Volume: calculated and measured

### Ga2(TeO3)3·3H2O (R3c)
| source | value | notes |
|---|---|---|
| r2SCAN | 11.14 Å³/atom | calculated |
| experiment | 11.62 Å³/atom | 295 K, diffraction |

### ceria (CeO2) (Fm-3m)
| source | value | notes |
|---|---|---|
| AM05 | 13.15 Å³/atom | calculated |
| LDA | 12.86 Å³/atom | calculated |
| PBEsol | 13.11 Å³/atom | calculated |
| r2SCAN | 13.4 Å³/atom | calculated |
| HSE06 | 13.08 Å³/atom | calculated |
| r2SCAN+rVV10 | 13.28 Å³/atom | calculated |
| HSEsol | 12.81 Å³/atom | calculated |
| PBE0 | 13.09 Å³/atom | calculated |
| experiment | 13.20 Å³/atom | diffraction |
| experiment | 13.19 Å³/atom | 295 K, diffraction |
| experiment | 13.18 Å³/atom | 298 K, diffraction |

### NaFe(PO4)F (Pbcn)
| source | value | notes |
|---|---|---|
| r2SCAN+U | 12.79 Å³/atom | calculated |
| experiment | 12.87 Å³/atom | 293 K, diffraction |

### C12H8FeN2 (P21/m)
| source | value | notes |
|---|---|---|
| r2SCAN+rVV10 | 9.83 Å³/atom | calculated |
| experiment | 10.34 Å³/atom | 120 K, diffraction |

### C14H4Br10 (P-1)
| source | value | notes |
|---|---|---|
| r2SCAN+D3(BJ) | 17.34 Å³/atom | calculated |
| PET-OMat-S+D3(BJ) (machine-learned potential) | 17.25 Å³/atom | calculated |
| HSE06+D3 | 18.66 Å³/atom | calculated |
| rVV10 | 17.09 Å³/atom | calculated |
| r2SCAN+rVV10 | 17 Å³/atom | calculated |
| experiment | 17.65 Å³/atom | 273 K, diffraction |

### KAs (P212121)
| source | value | notes |
|---|---|---|
| r2SCAN | 31.36 Å³/atom | calculated |
| r2SCAN+D3(BJ) | 30.23 Å³/atom | calculated |
| HSE06 | 31.85 Å³/atom | calculated |
| PBE | 32.69 Å³/atom | calculated |
| r2SCAN+rVV10 | 30.48 Å³/atom | calculated |
| PBEsol | 30.73 Å³/atom | calculated |
| PET-OMAD-S (machine-learned potential) | 30.77 Å³/atom | calculated |
| experiment | 31.13 Å³/atom | 293 K, diffraction |

### CaAs3 (P-1)
| source | value | notes |
|---|---|---|
| r2SCAN | 23.43 Å³/atom | calculated |
| r2SCAN+rVV10 | 22.92 Å³/atom | calculated |
| experiment | 22.86 Å³/atom | diffraction |

### C10H10Br4 (P21/c)
| source | value | notes |
|---|---|---|
| rVV10 | 12.35 Å³/atom | calculated |
| r2SCAN+D3(BJ) | 12.43 Å³/atom | calculated |
| r2SCAN+rVV10 | 12.25 Å³/atom | calculated |
| experiment | 12.87 Å³/atom | 298 K, diffraction |

### Ag2TiO3 (C2/c)
| source | value | notes |
|---|---|---|
| r2SCAN | 13.3 Å³/atom | calculated |
| r2SCAN+U | 13.45 Å³/atom | calculated |
| HSEsol | 13.09 Å³/atom | calculated |
| r2SCAN+rVV10 | 12.92 Å³/atom | calculated |
| HSE06 | 13.62 Å³/atom | calculated |
| experiment | 13.18 Å³/atom | diffraction |

### La3AgSiS7 (P63)
| source | value | notes |
|---|---|---|
| MACE-MPA-0 (machine-learned potential) | 23.24 Å³/atom | calculated |
| SevenNet-l3i5 (machine-learned potential) | 23.17 Å³/atom | calculated |
| r2SCAN | 23.11 Å³/atom | calculated |
| PBE | 23.17 Å³/atom | calculated |
| HSE06 | 22.95 Å³/atom | calculated |
| PET-MAD-S 1.6+D3(BJ) (machine-learned potential) | 22.5 Å³/atom | calculated |
| SCAN | 22.98 Å³/atom | calculated |
| PBEsol | 22.09 Å³/atom | calculated |
| experiment | 22.67 Å³/atom | 293 K, diffraction |

### Lu4Rh7Ge6 (Im-3m)
| source | value | notes |
|---|---|---|
| PBE | 16.94 Å³/atom | calculated |
| r2SCAN | 16.56 Å³/atom | calculated |
| experiment | 16.48 Å³/atom | diffraction |

### C6H18Cl4MnN2 (P21/c)
| source | value | notes |
|---|---|---|
| r2SCAN+rVV10 | 10.97 Å³/atom | calculated |
| experiment | 11.18 Å³/atom | 295 K, diffraction |

### La2Zr2O7 pyrochlore
| source | value | notes |
|---|---|---|
| HSE06 | 14.25 Å³/atom | calculated |
| PBE | 14.55 Å³/atom | calculated |
| r2SCAN | 14.37 Å³/atom | calculated |
| SevenNet-l3i5 (machine-learned potential) | 14.69 Å³/atom | calculated |
| PBEsol | 14.07 Å³/atom | calculated |
| PBE0 | 14.25 Å³/atom | calculated |
| vdW-DF2 | 15.28 Å³/atom | calculated |
| PET-OMAD-S (machine-learned potential) | 14.49 Å³/atom | calculated |
| experiment | 14.35 Å³/atom | diffraction |
| experiment | 14.26 Å³/atom | diffraction |

### C12H10Cd2N16 (P-1)
| source | value | notes |
|---|---|---|
| r2SCAN+rVV10 | 11.12 Å³/atom | calculated |
| experiment | 11.77 Å³/atom | 293 K, diffraction |

### BaAl2Si2 (Pnma)
| source | value | notes |
|---|---|---|
| r2SCAN | 23.43 Å³/atom | calculated |
| r2SCAN+D3 | 23.05 Å³/atom | calculated |
| MACE-MPA-0 (machine-learned potential) | 23.45 Å³/atom | calculated |
| r2SCAN+rVV10 | 23.23 Å³/atom | calculated |
| PBE | 23.63 Å³/atom | calculated |
| PET-OMAD-S (machine-learned potential) | 22.82 Å³/atom | calculated |
| experiment | 23.16 Å³/atom | 298 K, diffraction |

### Sm2Ru3Ge5 (P4/mnc)
| source | value | notes |
|---|---|---|
| r2SCAN | 17.64 Å³/atom | calculated |
| experiment | 17.42 Å³/atom | 298 K, diffraction |